Crystal	Space group	System	Method	Remark	Result	experiment
hexagonal BN	-	[112̄0], [11̄00] shear strain component = +2.25%	DFT (LDA)	-	calculated band gap 3.34 eV	unstrained BN (hexagonal, P63/mmc): band gap 6.4 eV (approximate)
laffittite (HgAgAsS₃)	-	under biaxial strain of +1% in the (001) plane	DFT-PBE	-	hole effective mass (harmonic mean over directions) 1.198 mₑ; total energy per atom referenced to zero strain 0.872 meV per atom; ⟨σ∥⟩ (tension positive) 0.708 GPa	-
Ba2ZrTiO6	P4/mmm	-	DFT-PBE	-	mean atomic volume 14.1 Å³/atom	-
AlGaIn₄N₆	No. 156	-	PET-OMat-S (machine-learned potential)	-	mean atomic volume 14.4 Å³/atom	-
Ta₂LaYO₈	No. 5	-	MACE-MPA-0 (machine-learned potential)	-	ΔEf -3.42 eV/atom	-
SnCs₂Br₃I₃	No. 160	under biaxial strain of +1% in the (112̄0) plane	DFT (r2SCAN)	-	hole effective mass (harmonic mean over directions) 0.835 mₑ; total energy per atom referenced to zero strain 0.433 meV per atom; ⟨σ∥⟩ (tension positive) 0.198 GPa	-
NaCl-type TbN	-	uniaxial strain ε = -0.8% along [111]	PET-OMat-S (machine-learned potential)	-	mean atomic volume 15.0 Å³/atom	unstrained TbN (Fm-3m): volume 15.01 Å³/atom (diffraction)
ZnCdCs₂O₃	No. 7	-	DFT-PBEsol	-	lattice constant a 6.257 Å; cell parameter along the b axis 6.510 Å; c 6.957 Å; calculated density 6.334 g/cm3; mean NN distance 2.262 Å; lattice angle β of the conventional cell 114.5 deg	-
MoTaS₄	No. 164	-	PBE+D3(BJ)	doubtful	density of states within about 0.4 eV of the Fermi energy 0.319 states/eV per atom	-
In₃Au₂Co	No. 156	-	PET-OMat-S (machine-learned potential)	doubtful: it relaxed to a cell whose proportions differ from the given one's by over 8%	mean atomic volume 21.0 Å³/atom	-
Si₈C₇Ge	No. 6	+2.25% strain along [001], no Poisson relaxation	DFT-PBE	-	calculated band gap 0.00 eV	-
WSe₃	No. 127	under biaxial strain of +0.75% in the (001) plane	GFN1-xTB (tight binding)	doubtful: it relaxed to a cell whose proportions differ from the given one's by over 8%	total energy per atom referenced to zero strain 0.177 meV per atom; ⟨σ∥⟩ (tension positive) 0.119 GPa	-
Ga₄N₃As	No. 156	-	DFT (LDA)	-	density of states within about 0.2 eV of the Fermi energy 0.153 states/eV per atom	-
Cs4RhPtF12	P-3m1	-	DFT (r2SCAN)	-	max. atomic spin moment ms 0.601 μB	-
SnSi₂O₆	No. 21	-	DFT-PBEsol	-	mean atomic volume 16.2 Å³/atom	-
AlCsSiO₄	No. 173	-	DFT-PBE	-	calculated density 3.587 g/cm3; mean NN distance 1.873 Å; lattice constant a 5.497 Å; c 8.916 Å; average distance from the Cs site to its 9 nearest neighbors 3.275 Å	-